Compound; Symmetry; System; Theory; Remark; Result
As4 Cs1 Ir3 Ru1; Pma2, no. 28; -; DFT-r2SCAN; -; K_0 35 GPa
Ca1 F1 N3 Th2; Cmcm, no. 63; -; DFT-HSE06; -; theoretical bandgap 2.1 eV
Ga1 S4 Th1 Y4; I4/m, no. 87; (310) surface; DFT-PBEsol; -; surface formation energy 0.8 J m⁻²
Au4 Cu1 In20 Li1 Na1 Rh5; Cm, no. 8; (100) surface; RPBE; -; "E_ad of O using RPBE 0.12 eV; ΔE_CO* (RPBE) -1.22 eV; RPBE ΔΔE_ads (O − CO) 1.34 eV"
F1 La1 O3 Si1; P-62c, no. 190; -; a calculation of Ce³⁺'s light (r²SCAN+U ΔSCF and a learned potential's force constants); in a strongly distorted host; bandwidth of each component of the Ce³⁺ emission doublet at 300 K 301 meV
ZrPd2Pt; Cmcm; (021) surface; DFT-r2SCAN; -; surface formation energy 2.0 J m⁻²
PbZrO3; Pnma; -; DD-RSH-CAM with spin-orbit coupling; -; theoretical bandgap difference (lowest direct − fundamental, DD-RSH-CAM) 0.03 eV
N6 Ni6 Pt12 Ti13; Pm-3m, no. 221; (110) surface; DFT-r2SCAN; -; surface formation energy 2.2 J m⁻²
Ta2W2Co2PbSn; I4/mmm; (001) surface; DFT-r2SCAN; -; surface formation energy 0.1 J m⁻²
Al2 Mn3 Ni3; R3m, no. 160; -; DFT-r2SCAN; the magnetic order is undecided; net magnetic moment μ 0.7 μB/atom
Ga2Nb3O8; Cm; -; DFT-r2SCAN; -; "ρ_calc 4.69 g/cm^3; energy relative to competing phases 125 meV/atom; cohesive energy of the solid 6.02 eV atom⁻¹"
Be30 La2 Si3; P-6, no. 174; -; DFT-r2SCAN; -; ΔH_f -0.1 eV atom⁻¹